DFT results

Formula  Space group  Case  Method  Theoretical bandgap [eV]  experiment
trigonal ordered Cd0.25Mg0.75S0.625Te0.375  P3m1, #156  +0.5% biaxial strain in the (0001) plane  HSE06  1.41  -
trigonal Cd3Zn3Se5Te  P3m1, #156  -  M05-2X  3.78  -
rhombohedral Gd2C (digadolinium carbide)  R-3m, #166  -3% uniaxial strain along [0001]  PBEsol+U  0.00  -
tetragonal ordered In0.6Ga0.4P0.8As0.2  I-4m2, #119  at 1.5 GPa  HSE06  1.56  -
orthorhombic Hf3NbO8  Cmmm, #65  +4.5% uniaxial strain along [010], other dimensions held  PBEsol  0.00  -
chalcopyrite magnesium silicon arsenide  -  -4.5% biaxial strain in the (100) plane  HLE17  1.81  unstrained MgSiAs2 (I-42d): band gap 1.83 eV
hexagonal LiSr2AgP2  P-6m2, #187  -  HSE06  1.28  -
monoclinic Hf2VSe4Te2  C2/m, #12  at 6 GPa  rev-vdW-DF2  0.00  -
rhombohedral LuBiO3  R3c, #161  -  HSE06  4.42  -
monoclinic Se (elemental selenium)  C2/m, #12  at 6 GPa  vdW-DF2  0.00  Se (hexagonal, P3121) at ambient pressure: band gap 1.74 eV (300 K, direct)
HP-clinoenstatite magnesium metasilicate  -  -1% biaxial strain in the (100) plane  DD-RSH-CAM  9.02  unstrained MgSiO3 (enstatite, Pbca): band gap 8.8 eV (300 K, normal-incidence specular reflectance)
triclinic C4H8N10O8  P-1, #2  -  DD-RSH-CAM  5.53  -